Calculated properties

Li2MgSn [P63/mmc] | DFT (PBEsol) | calculated density: 3.064 g/cm3 | mean nearest-neighbor separation: 2.800 Å | unit-cell edge length a: 4.802 Å | length of lattice vector c: 8.516 Å | average distance from the Sn site to its 11 nearest neighbors: 2.972 Å
SiO2 [C2221], +1% biaxial strain in the (001) plane | non-SCC DFTB (tight binding) | atomic volume: 14 Å^3/atom [expt.: unstrained SiO2 (C2221): volume = 15.08 Å³/atom (diffraction)]
rhombohedral Al1 Cu2 Ni1 [R3̄m, no. 166] | MACE-MPA-0 (machine-learned potential) | atomic volume: 12 Å^3/atom
trigonal Ag1 Cu1 Ir1 Ru1 [P3m1, no. 156] | MACE-MPA-0 (machine-learned potential) | VRH shear modulus G: 63.98 GPa | Young's modulus E in the Hill approximation: 170.5 GPa | elastic stiffness c11: 330.1 GPa | elastic stiffness c12: 147.3 GPa | elastic stiffness c13: 95.89 GPa | elastic stiffness c33: 227.5 GPa
Ag [Im-3m] | GFN1-xTB (tight binding) | atomic volume: 19 Å^3/atom [expt.: Ag (Fm-3m): volume = 16.87 Å³/atom (diffraction)]
TaVN2 [P-6m2] | PET-OMAD-S (machine-learned potential) | VRH shear modulus G: 215.4 GPa | Young's modulus E in the Hill approximation: 525.1 GPa | elastic stiffness c11: 577.0 GPa | elastic stiffness c12: 159.4 GPa | elastic stiffness c13: 148.6 GPa | elastic stiffness c33: 749.6 GPa
trigonal Se2 V1 [P3̄m1, no. 164], pressure: 3 GPa | r2SCAN+D3(BJ) | atomic volume: 19 Å^3/atom
HfZr3C3N [R3m], +1.6% biaxial strain in the (0001) plane | AM05 | computed energy gap: 0.0 eV
monoclinic ordered Mg₀.₅Zn₀.₅Te [Cm, no. 8] | DFT (PBEsol) | atomic volume: 31 Å^3/atom
SnGe5 [C2/m], -1% biaxial strain in the (001) plane | GFN1-xTB (tight binding) | energy difference ΔE with respect to the unstrained lattice: 1.777 meV per atom | average in-plane stress (tensile positive): -1.124 GPa
cubic Eu1 Te1 [Fm3̄m, no. 225], +2% uniaxial strain parallel to [111] | DFT (PBEsol) | mean Fermi velocity ⟨vF⟩: 1.543 10⁵ m/s | maximum atom-resolved spin moment: 6.601 Bohr magnetons | energy difference ΔE with respect to the unstrained lattice: 1.532 meV per atom | axial stress under uniaxial loading (tensile positive): 0.853 GPa [expt.: unstrained Eu1 Te1 (NaCl type, Fm-3m): ordered moment = 6.94 μB (for Eu, extrapolated to 0 K)]
In2Al2As3Sb [Pm] | DFT (PBEsol) | atomic volume: 27 Å^3/atom
orthorhombic Co1 Pr1 Rh1 Tl4 [Pnma, no. 62] | DFT (PBE) | ΔEf: 0.0 eV per atom
tetragonal Ni1 P4 Pb3 [I4̄2m, no. 121], pressure: 4 GPa | MACE-MPA-0 (machine-learned potential) | atomic volume: 25 Å^3/atom
rhombohedral ordered InP₀.₄As₀.₆ [R3m, no. 160] | optB88-vdW (remark: doubtful: it includes the strain energy of another functional's geometry) | ΔEf: -0.2 eV per atom
tetragonal Co2 I2 O1 Se1 [P4mm, no. 99] | DFT (PBE) | DOS spin polarization near EF: -51.55 % | maximum atom-resolved spin moment: 0.918 Bohr magnetons